DFT results

Ag2Zn2In2Se3S3 [P1]
functional: r2SCAN
crystallographic density Dx: 5.157 g/cc
nearest-neighbor distance averaged over all atoms: 2.426 Å
a-axis length: 7.089 Å
unit cell dimension b: 7.135 Å
c: 7.140 Å
avg. distance from S to its 4 NNs: 2.445 Å

tetragonal Cu2GaBS4 [I-42m]
functional: r2SCAN
crystallographic density Dx: 4.300 g/cc
nearest-neighbor distance averaged over all atoms: 2.079 Å
a-axis length: 4.993 Å
c: 10.40 Å
avg. NN distance at the B site (4 neighbors): 1.957 Å

A15 V3Au [Pm-3n], -1.2% equibiaxial strain in (001)
functional: r2SCAN
crystallographic density Dx: 10.42 g/cc
nearest-neighbor distance averaged over all atoms: 2.461 Å
shortest bond length from V to its first coordination sphere: 2.363 Å
longest V bond length in the first coordination shell: 2.978 Å
strain component in the direction normal to (001): 0.746 %

SnS2 [P21]
functional: r2SCAN
crystallographic density Dx: 3.375 g/cc
nearest-neighbor distance averaged over all atoms: 2.408 Å
a-axis length: 6.128 Å
unit cell dimension b: 10.50 Å
c: 6.350 Å
lattice angle β of the conventional cell: 118.2 °
measured: SnS2 (α): density 4.5 g/cm³

monoclinic InAlBP3 [Cm]
functional: r2SCAN
crystallographic density Dx: 3.640 g/cc
nearest-neighbor distance averaged over all atoms: 2.155 Å
a-axis length: 12.45 Å
unit cell dimension b: 3.683 Å
c: 5.424 Å
lattice angle β of the conventional cell: 115.7 °

tetragonal GeSi7C8 [P-4m2]
functional: r2SCAN
crystallographic density Dx: 3.603 g/cc
nearest-neighbor distance averaged over all atoms: 1.893 Å
a-axis length: 3.099 Å
c: 17.52 Å
avg. NN distance at the Ge site (4 neighbors): 1.952 Å

orthorhombic BaYAgSe3 [Cmcm]
functional: HSE06
crystallographic density Dx: 5.814 g/cc
nearest-neighbor distance averaged over all atoms: 2.773 Å
a-axis length: 4.271 Å
unit cell dimension b: 14.22 Å
c: 10.74 Å
avg. NN distance at the Ba site (6 neighbors): 3.369 Å
measured: a = 4.239, b = 14.03, c = 10.636 Å (diffraction, on the paper's own axes)

Zr2AuCu [I4/mmm]
functional: PBEsol
crystallographic density Dx: 10.36 g/cc
nearest-neighbor distance averaged over all atoms: 2.911 Å
a-axis length: 4.195 Å
c: 8.073 Å
avg. NN distance at the Cu site (12 neighbors): 2.929 Å

orthorhombic B2PN [Amm2]
functional: r2SCAN+rVV10
crystallographic density Dx: 2.223 g/cc
nearest-neighbor distance averaged over all atoms: 1.556 Å
avg. distance from N to its 3 NNs: 1.517 Å
avg. distance from P to its 3 NNs: 1.807 Å

monoclinic TaNb3Ga2B2 [Cm]
functional: r2SCAN
crystallographic density Dx: 8.544 g/cc
nearest-neighbor distance averaged over all atoms: 2.379 Å
a-axis length: 13.90 Å
unit cell dimension b: 3.179 Å
c: 5.509 Å
lattice angle β of the conventional cell: 97.62 °

rhombohedral SnGeMoSiO6 [R3]
functional: r2SCAN+rVV10
crystallographic density Dx: 4.903 g/cc
nearest-neighbor distance averaged over all atoms: 1.864 Å
a-axis length: 4.955 Å
c: 19.66 Å
avg. distance from Sn to its 3 NNs: 2.158 Å
avg. distance from Ge to its 3 NNs: 1.953 Å

monoclinic Ge [C2/m]
functional: r2SCAN
crystallographic density Dx: 5.070 g/cc
nearest-neighbor distance averaged over all atoms: 2.440 Å
a-axis length: 14.43 Å
unit cell dimension b: 4.019 Å
c: 6.608 Å
lattice angle β of the conventional cell: 96.84 °
measured: Ge (diamond, Fd-3m): density 5.32 g/cm³ (298 K)

monoclinic GaIn3BAs5 [Cm]
functional: r2SCAN
crystallographic density Dx: 5.562 g/cc
nearest-neighbor distance averaged over all atoms: 2.371 Å
a-axis length: 13.50 Å
unit cell dimension b: 4.043 Å
c: 9.971 Å
lattice angle β of the conventional cell: 118.7 °

cubic Mo3Pd [Pm-3n]
functional: r2SCAN
crystallographic density Dx: 10.65 g/cc
nearest-neighbor distance averaged over all atoms: 2.559 Å
a-axis length: 4.972 Å
avg. NN distance at the Mo site (14 neighbors): 2.889 Å

half-Heusler TiIrSb [F-43m], -1.2% strain applied along the [110] axis
functional: r2SCAN
crystallographic density Dx: 10.43 g/cc
nearest-neighbor distance averaged over all atoms: 2.645 Å
shortest bond length from Ti to its first coordination sphere: 2.642 Å
longest Ti bond length in the first coordination shell: 2.668 Å
avg. transverse strain εT: 0.387 %

trigonal Cs6OTe2 [P-3m1]
functional: r2SCAN
crystallographic density Dx: 4.579 g/cc
nearest-neighbor distance averaged over all atoms: 3.100 Å
a-axis length: 8.226 Å
c: 6.614 Å
avg. NN distance at the Te site (12 neighbors): 4.077 Å

tetragonal Mg4S2SeTe [I-42m]
functional: r2SCAN
crystallographic density Dx: 2.933 g/cc
nearest-neighbor distance averaged over all atoms: 2.531 Å
a-axis length: 5.948 Å
c: 11.78 Å
avg. NN distance at the Mg site (4 neighbors): 2.571 Å

rhombohedral Ta2Ti3Ge [R-3m]
functional: r2SCAN
crystallographic density Dx: 9.614 g/cc
nearest-neighbor distance averaged over all atoms: 2.731 Å
a-axis length: 5.154 Å
c: 13.03 Å
avg. NN distance at the Ti site (6 neighbors): 2.595 Å

Rb3KS2 [P-4m2]
functional: r2SCAN
crystallographic density Dx: 2.626 g/cc
nearest-neighbor distance averaged over all atoms: 3.321 Å
a-axis length: 5.438 Å
c: 7.689 Å
avg. NN distance at the S site (8 neighbors): 3.330 Å

MoTaCN [P31m]
functional: r2SCAN
crystallographic density Dx: 11.17 g/cc
nearest-neighbor distance averaged over all atoms: 2.061 Å
a-axis length: 5.209 Å
c: 5.749 Å
mean first-shell distance ⟨R⟩ for the Mo site: 2.121 Å

rhombohedral Pb2HfSnO6 [R3]
functional: r2SCAN
crystallographic density Dx: 7.684 g/cc
nearest-neighbor distance averaged over all atoms: 2.111 Å
a-axis length: 5.464 Å
avg. NN distance at the Sn site (6 neighbors): 2.070 Å

monoclinic Cu2TiSTe2 [C2/m]
functional: r2SCAN
crystallographic density Dx: 5.836 g/cc
nearest-neighbor distance averaged over all atoms: 2.444 Å
a-axis length: 19.11 Å
unit cell dimension b: 3.892 Å
c: 7.133 Å
lattice angle β of the conventional cell: 97.36 °

rhombohedral CdSrICl3 [R3m]
functional: r2SCAN
crystallographic density Dx: 3.748 g/cc
nearest-neighbor distance averaged over all atoms: 2.854 Å
a-axis length: 4.226 Å
c: 37.24 Å
avg. NN distance at the Cd site (7 neighbors): 2.945 Å

trigonal BaInSnH [P3m1]
functional: HSE06
crystallographic density Dx: 5.774 g/cc
nearest-neighbor distance averaged over all atoms: 2.374 Å
a-axis length: 4.768 Å
c: 5.433 Å
avg. NN distance at the Sn site (3 neighbors): 2.846 Å

orthorhombic BaSrCdCl6 [Imm2]
functional: r2SCAN
crystallographic density Dx: 3.605 g/cc
nearest-neighbor distance averaged over all atoms: 2.864 Å
a-axis length: 5.101 Å
unit cell dimension b: 6.993 Å
c: 14.21 Å
mean first-shell distance ⟨R⟩ for the Cl site: 3.243 Å

tetragonal ZnBiO2I [I4mm]
functional: HSE06
crystallographic density Dx: 7.109 g/cc
nearest-neighbor distance averaged over all atoms: 2.377 Å
a-axis length: 3.928 Å
c: 13.12 Å
avg. NN distance at the Zn site (4 neighbors): 2.043 Å

Na2SnZrSe3S [Pm]
functional: r2SCAN
crystallographic density Dx: 4.499 g/cc
nearest-neighbor distance averaged over all atoms: 2.779 Å
a-axis length: 7.109 Å
unit cell dimension b: 3.980 Å
c: 7.183 Å
lattice angle β of the conventional cell: 107.6 °

orthorhombic Ca2Mg2SeS3 [Amm2]
functional: HSE06
crystallographic density Dx: 2.746 g/cc
nearest-neighbor distance averaged over all atoms: 2.578 Å
a-axis length: 5.562 Å
unit cell dimension b: 4.097 Å
c: 16.13 Å
avg. distance from S to its 5 NNs: 2.727 Å

tetragonal YZr2Rh [P4mm]
functional: r2SCAN
crystallographic density Dx: 6.954 g/cc
nearest-neighbor distance averaged over all atoms: 2.932 Å
a-axis length: 3.335 Å
c: 8.036 Å
avg. NN distance at the Rh site (4 neighbors): 2.786 Å

cubic ZrV3C4 [Pm-3m]
functional: PBEsol
crystallographic density Dx: 6.197 g/cc
nearest-neighbor distance averaged over all atoms: 2.139 Å
a-axis length: 4.278 Å
avg. NN distance at the Zr site (6 neighbors): 2.139 Å

Ta3Rh [Fm-3m]
functional: r2SCAN
crystallographic density Dx: 16.07 g/cc
nearest-neighbor distance averaged over all atoms: 2.788 Å
a-axis length: 6.438 Å
avg. NN distance at the Ta site (8 neighbors): 2.788 Å

tetragonal NbNiGe [P4/nmm]
functional: r2SCAN
crystallographic density Dx: 8.711 g/cc
nearest-neighbor distance averaged over all atoms: 2.466 Å
a-axis length: 3.625 Å
c: 6.506 Å
avg. NN distance at the Nb site (9 neighbors): 2.798 Å